tetragonal TiNbCr$_{2}$C$_{2}$ (space group P4mm) (lattice parameters set to TiWCr$_{2}$C$_{2}$ values) was studied in PBEsol, where its density of states within about 0.2 eV of the Fermi energy equals 0.414 states/eV per atom. Within PBE, trigonal In$_{2}$AlNAs$_{2}$ (space group P3m1) is found to have a density of states within about 0.2 eV of the Fermi energy of 0.111 states/eV per atom. Within PBE, monoclinic CuF$_{2}$ (space group P2$_{1}$/c) (-4.5% [001] uniaxial strain) (remark: not the ground state; doubtful) is found to have a density of states within about 0.2 eV of the Fermi energy of 0.187 states/eV per atom, a spin polarization ratio near the Fermi energy of -27.58 %, a largest local spin magnetic moment μ$_{spin}$ of 0.718 μ_B, a strain energy of 6.432 meV atom⁻¹ and a stress along the uniaxial loading direction (positive for tension) of -3.699 GPa. Experimentally, unstrained CuF2 (monoclinic distorted rutile, P21/c) has an ordered moment of 0.75 μB (for Cu, neutron powder diffraction). Within PBE, hexagonal ordered NiAs$_{0.5}$Sb$_{0.5}$ (space group P$\bar{6}$m2) is found to have a density of states within about 0.2 eV of the Fermi energy of 0.558 states/eV per atom, a mean magnitude of the group velocity on the Fermi surface of 5.670 10⁵ m/s, an isotropic shear modulus μ (Hill approximation) of 40.54 GPa, a Young's modulus (Voigt–Reuss–Hill average) of 109.5 GPa, an elastic constant C$_{11}$ of 174.2 GPa and an elastic constant C$_{12}$ of 101.2 GPa.